We ran r²SCAN on TaMgO3 (I-4m2) and found that its magnetic moment is 0.00 μB/atom.
Experimentally, CuAlS2 (I-42d) has a volume of 18.38 Å³/atom (diffraction). When copper aluminum sulfide (Pna21) is calculated with HSE06, the mean atomic volume is 18.7 Å^3/atom.
When PdCuO2 (Pmm2) is calculated with r²SCAN, the volumetric mass density is 7.20 g/cm³, the cohesive energy per atom is 4.10 eV atom⁻¹ and the Fermi-level density of states is 0.213 per eV per atom.
When ScMgNH2 (P3m1) is calculated with r²SCAN, the bulk modulus B is 112 GPa.
We ran r²SCAN on Al5Fe2Ge3 (Pmma) and found that its ΔHf is -0.09 eV atom⁻¹.
We ran r2SCAN+rVV10 on VSc2Te5 (C2/m) and found that its volumetric mass density is 5.70 g/cm³, its formation energy ΔEcp relative to the most competing phases is 83 meV atom⁻¹, its cohesive energy per atom is 4.26 eV atom⁻¹ and its Fermi-level density of states is 0.39 per eV per atom.
When NbRuLi2O6 (P2/c) is calculated with r²SCAN, the magnetic moment is 0.00 μB/atom.
When Al6FeCrHf4 (P-3m1) is calculated with r²SCAN, the volumetric mass density is 8.10 g/cm³, the formation energy ΔEcp relative to the most competing phases is 4 meV atom⁻¹, the cohesive energy per atom is 5.03 eV atom⁻¹ and the Fermi-level density of states is 0.52 per eV per atom.
When RuSF2 (P21) is calculated with r2SCAN+rVV10 (remark: the magnetic order is undecided), the maximum magnetic moment on an individual atom is 0.92 μB, the magnetisation μ0M is 0.21 T, the absolute DOS spin polarization at EF is 100 % and the min(E_non-FM) − EFM is 2 meV per magnetic atom.
When Be2MgH6 (P21) is calculated with r2SCANh, the H2 removal energy averaged over the entire H2 content is 0.47 eV per molecule and the total releasable H2 content by weight is 12.50 %.
When TiU2C2 (P2/c) is calculated with r²SCAN (remark: the magnetic order is undecided), the magnetic moment is 0.00 μB/atom.
We ran r²SCAN on CuCoF8 (C2/c) and found that its shear modulus μ is 13 GPa and its modulus of elasticity is 34 GPa.